Simulation summary

Ca2FeVO6 (P4/mmm, No. 123)
functional: PBE
density of states N(E) averaged over approximately EF ± 0.2 eV: 0.266 states/eV per atom
spin polarization near EF: -47.20 %
maximum spin magnetic moment on a single atom: 2.315 Bohr magnetons

Ti4SiPd (P-6m2)
functional: PBEsol
density of states N(E) averaged over approximately EF ± 0.2 eV: 0.924 states/eV per atom

antiperovskite ZnCNi3, lattice parameters set to MgCNi3 values
functional: PBEsol
density of states N(E) averaged over approximately EF ± 0.2 eV: 0.858 states/eV per atom
maximum spin magnetic moment on a single atom: 0.000 Bohr magnetons

ZrTi3Si4 (Pm, No. 6), [100], [010] shear strain component = +1.8%
functional: optB88-vdW
density of states N(E) averaged over approximately EF ± 0.2 eV: 0.320 states/eV per atom

rutile RuO2, under an applied pressure of 4.5 GPa
functional: PBE
density of states N(E) averaged over approximately EF ± 0.2 eV: 0.578 states/eV per atom
orientationally averaged unscreened plasma frequency: 3.536 eV
ab-plane unscreened plasma frequency: 3.537 eV
c-axis Drude plasma frequency: 3.534 eV
ρ × λ (directional average): 12.08 10⁻¹⁶ Ω m²
ρ0λ within the basal plane: 12.34 10⁻¹⁶ Ω m²
observed: RuO2 (P42/mnm): plasma energy 3.16 eV (in the basal plane, for light polarised along a, at 10 K and at room temperature, from optical reflectivity, on a single crystal); RuO2 (P42/mnm) at ambient pressure: plasma energy 5.22 eV (Drude term of Drude-Lorentz fit, bulk)

TaTiW2 (Pmmm)
functional: WC
density of states N(E) averaged over approximately EF ± 0.2 eV: 1.250 states/eV per atom
average Fermi velocity: 4.423 10⁵ m/s

NiPt3Pd2Au2 (Fmm2, No. 42)
functional: PBE
density of states N(E) averaged over approximately EF ± 0.2 eV: 1.327 states/eV per atom
spin polarization near EF: -41.51 %
maximum spin magnetic moment on a single atom: 0.834 Bohr magnetons

Cr3Mn3Pt2 (P-6m2), on the lattice of Mo3Mn3Pt2
functional: WC
remark: doubtful
density of states N(E) averaged over approximately EF ± 0.2 eV: 1.092 states/eV per atom

CaIrO3 (Cmcm), at 4 GPa
functional: PBE
remark: doubtful
density of states N(E) averaged over approximately EF ± 0.2 eV: 0.562 states/eV per atom
maximum spin magnetic moment on a single atom: 0.354 Bohr magnetons

ScGe2GaSe5 (P3m1, No. 156)
functional: vdW-DF-cx
remark: doubtful
density of states N(E) averaged over approximately EF ± 0.2 eV: 0.112 states/eV per atom

ZrMoN2 (P-6m2, No. 187), under biaxial strain of +2% in the (10-10) plane
functional: PBE
density of states N(E) averaged over approximately EF ± 0.2 eV: 0.348 states/eV per atom

Co2OS (P-6m2, No. 187), under an applied pressure of 5 GPa
functional: PBE
remark: doubtful
density of states N(E) averaged over approximately EF ± 0.2 eV: 0.594 states/eV per atom

AuPtCd2Pb2 (F222, No. 22)
functional: MS2
remark: doubtful
density of states N(E) averaged over approximately EF ± 0.2 eV: 0.492 states/eV per atom

ZrPt2Se6 (P-3m1, No. 164)
functional: r²SCAN+rVV10
density of states N(E) averaged over approximately EF ± 0.2 eV: 0.123 states/eV per atom

TaC (P3m1, No. 156)
functional: PBEsol
density of states N(E) averaged over approximately EF ± 0.2 eV: 0.729 states/eV per atom

NiCu3 (Cmmm, No. 65)
functional: PBEsol
density of states N(E) averaged over approximately EF ± 0.2 eV: 0.512 states/eV per atom
average Fermi velocity: 5.449 10⁵ m/s

BaCaIr2O6 (P4/mmm, No. 123), under an applied pressure of 3 GPa
functional: PBE
density of states N(E) averaged over approximately EF ± 0.2 eV: 0.545 states/eV per atom

Hf3CoPd2Ge3 (Amm2), +1.5% shear strain between [010] and [100]
functional: r2SCAN
density of states N(E) averaged over approximately EF ± 0.2 eV: 0.554 states/eV per atom

bcc Mg
functional: PBE+D3(BJ)
density of states N(E) averaged over approximately EF ± 0.2 eV: 0.409 states/eV per atom
c11: 39.52 GPa
c12: 39.59 GPa
c44: 35.85 GPa

VCoAg (Imm2, No. 44)
functional: PBEsol
remark: doubtful
density of states N(E) averaged over approximately EF ± 0.2 eV: 1.018 states/eV per atom
average Fermi velocity: 1.791 10⁵ m/s

PtSb (Fm-3m, No. 225)
functional: r2SCAN
density of states N(E) averaged over approximately EF ± 0.2 eV: 0.450 states/eV per atom
average Fermi velocity: 12.11 10⁵ m/s
relative energy E_rel (reference: P63/mmc structure): 118.5 meV/atom

HfNb2WN4 (Pmm2, No. 25)
functional: PBEsol
density of states N(E) averaged over approximately EF ± 0.2 eV: 0.206 states/eV per atom

Ru3CoAl6 (P3m1), +1% uniaxial strain along [1-100], other dimensions held
functional: PBE
density of states N(E) averaged over approximately EF ± 0.2 eV: 0.516 states/eV per atom

B82 Ni2In
functional: revPBE
remark: doubtful: the average over energy may be far from the value at the Fermi level itself, and can even change the other way
density of states N(E) averaged over approximately EF ± 0.2 eV: 0.618 states/eV per atom

Mn3Co3GaGe (P4mm, No. 99)
functional: r2SCAN
density of states N(E) averaged over approximately EF ± 0.2 eV: 0.773 states/eV per atom
spin polarization near EF: -28.30 %
maximum spin magnetic moment on a single atom: 2.974 Bohr magnetons

Pb3Ge2Si (P3m1, No. 156), under an applied pressure of 1 GPa
functional: PBE
density of states N(E) averaged over approximately EF ± 0.2 eV: 0.147 states/eV per atom

YScIr4 (F-43m)
functional: PBEsol
density of states N(E) averaged over approximately EF ± 0.2 eV: 0.638 states/eV per atom

VNbS4, sheet, -1% uniaxial strain along a shortest lattice vector
functional: PBE
density of states N(E) averaged over approximately EF ± 0.2 eV: 0.435 states/eV per atom
spin polarization near EF: -25.22 %
maximum spin magnetic moment on a single atom: 1.004 Bohr magnetons
strain energy: 0.945 meV/atom
in-plane uniaxial stress (+ tensile, − compressive): -0.899 N/m

RbLaRu2O6 (P4/mmm, No. 123), lattice parameters set to KLaRu2O6 values
functional: r2SCAN
density of states N(E) averaged over approximately EF ± 0.2 eV: 0.309 states/eV per atom
spin polarization near EF: -59.71 %
maximum spin magnetic moment on a single atom: 1.414 Bohr magnetons

Ti4HgPbC2 (P-6m2, No. 187), under biaxial strain of +1% in the (11-20) plane
functional: PBE
density of states N(E) averaged over approximately EF ± 0.2 eV: 0.411 states/eV per atom

LiNbNCl (P-6m2)
functional: PBE
remark: doubtful: the k-mesh, or the interpolation on it, may be too coarse
density of states N(E) averaged over approximately EF ± 0.2 eV: 0.517 states/eV per atom

Pt2AgCu (Fm-3m, No. 225)
functional: PBEsol
density of states N(E) averaged over approximately EF ± 0.2 eV: 1.022 states/eV per atom
average Fermi velocity: 3.007 10⁵ m/s